Calculated properties

PbMn2O4 in Ama2, no. 40 by r²SCAN+U+rVV10 → theoretical minimum direct band gap 1.60 eV
LuTaO4 in I4_1/amd, no. 141 by DFT (PBE) → theoretical minimum direct band gap 4.32 eV
Rb2Ti4O9 in P-1, no spin by r2SCAN meta-GGA → formation energy -3.01 eV per atom
Sr(BF4)F in P2_1, no. 4 by r2SCAN meta-GGA → formation energy -3.61 eV per atom
Nb2Se3S in P3m1, no. 156 by optB86b-vdW → energy relative to the most stable decomposition products 15 meV per atom, electronic density of states at the Fermi level N(EF) 1.02 per eV per atom
FeSb2O4 in P4_2/mbc, no. 135 by r²SCAN+rVV10 → largest site-resolved magnetic moment 3.41 Bohr magnetons, μ_0M_s 0.00 T, energy of the lowest non-ferromagnetic order relative to the ferromagnetic state -14 meV per magnetic atom [experiment: ordered moment 3.8 μB (for Fe, 4.2 K)]
AlTi4N3 in P63/mmc by DFT (PBE) → mean atomic volume 11.4 A^3/atom [experiment: volume 11.33 Å³/atom (diffraction)]
LuHfFe4 in F-43m, transition: Curie by PBE linear response → Weiss temperature from linear-response exchange parameters 1156 K, linear-response magnon bandwidth W 541 meV, magnon stiffness (linear response) 550 meV Å²
Li11Ga3 in P2/m, no. 10 by DFT (PBE) → magnetic moment 0.00 μ_B/atom
EuBe3Al2O7 in R3m, no. 160 by r²SCAN+U, with Eu²⁺ and U = 5 eV → lowest-lying empty 4f level position calculated with r2SCAN + Hubbard U 12.8 eV, energy position of the topmost occupied 4f state from r²SCAN+U 2.2 eV
Li13Co6RuO20 in P1, no. 1 by r²SCAN+U → mean atomic volume 8.1 A^3/atom
CuSnF6 in P-1, no. 2 by r2SCAN meta-GGA → D_calc 4.68 g cm⁻³, energy relative to the most stable decomposition products -50 meV per atom, cohesion energy 3.93 eV per atom
CrSCl in Pmma by r²SCAN+rVV10 → mean atomic volume 19.3 A^3/atom
Bi2ZnTiO6 in I4mm, no. 107 by r²SCAN+rVV10 → D_calc 7.96 g cm⁻³, energy relative to the most stable decomposition products 49 meV per atom, cohesion energy 4.88 eV per atom
CsCuCl2 in P3_221, no. 154 by r²SCAN+rVV10 → D_calc 3.72 g cm⁻³, energy relative to the most stable decomposition products 50 meV per atom, cohesion energy 3.35 eV per atom
KAlP2S6 in P312 by HSE06 hybrid DFT → theoretical bandgap energy 3.44 eV
K2Zn3Se4 in C222, no. 21 by HSE06 hybrid DFT → theoretical minimum direct band gap 2.74 eV, D_calc 4.17 g cm⁻³ [experiment: K2Zn3Se4 (P2/c): band gap 2.97 eV (powder, diffuse reflectance)]
Na3BiS3 in R3c, no. 161 by DFT (PBE) → D_calc 3.78 g cm⁻³, energy relative to the most stable decomposition products 22 meV per atom, cohesion energy 3.01 eV per atom
K2LiInF6 in R3 by PBE0 → theoretical bandgap energy 8.27 eV
Sc2FeH2 in I4/mmm, no. 139, non-spin-polarized by r2SCAN meta-GGA → D_calc 4.26 g cm⁻³, cohesion energy 3.73 eV per atom, electronic density of states at the Fermi level N(EF) 0.529 per eV per atom
Rb4Fe2O3 in C2/m by r2SCAN meta-GGA → D_calc 3.78 g cm⁻³, energy relative to the most stable decomposition products 127 meV per atom, cohesion energy 3.41 eV per atom
TiAl3-type TaPd3 by DFT (PBE) → mean atomic volume 15.5 A^3/atom [experiment: volume 15.01 Å³/atom (diffraction)]
ScTiTa2CN3 in P3m1 by r2SCAN meta-GGA → D_calc 10.04 g cm⁻³, energy relative to the most stable decomposition products 24 meV per atom, cohesion energy 7.39 eV per atom, electronic density of states at the Fermi level N(EF) 0.06 per eV per atom
BaAu2O4 in I4_1/a, no. 88 by HSE06 hybrid DFT → theoretical bandgap energy 3.09 eV
W2OsB in Pnma, no. 62 by DFT (PBE) → magnetic moment 0.00 μ_B/atom
3R-CuAlO2 by diffusion Monte Carlo on cohesion (with LDA's fixed nodes) → E_coh (DMC) 5.28 eV per atom
NaEuIr4P4 in P4/mmm, no. 123 by r2SCAN meta-GGA → largest site-resolved magnetic moment 6.85 Bohr magnetons, μ_0M_s 0.48 T, absolute spin polarisation at the Fermi level 15 %, energy of the lowest non-ferromagnetic order relative to the ferromagnetic state 0.0 meV per magnetic atom
clinopyroxene LiFeSi2O6 in C2/c, no. 15, element: Li by r²SCAN+U → hull distance of the fully Li-depleted structure 153 meV per atom
RbCu2I3 in Pnma, no. 62 by r²SCAN+rVV10 → magnetic moment 0.00 μ_B/atom
La2BeSi3O10 in P3_2, no. 145 by r2SCAN meta-GGA → electronic contribution to the dielectric constant from r2SCAN 3.21
La2LuAl3 in P6_3/mmc, no. 194 by r2SCAN meta-GGA → theoretical bandgap energy 0.00 eV
Rb3YCl6 in P2_1/c, no. 14 by G₀W₀@r²SCAN (with r²SCAN's spin-orbit coupling added) → theoretical minimum direct band gap (G0W0+SOC) 8.78 eV, theoretical difference between the direct and fundamental band gaps (G0W0+SOC) 0.09 eV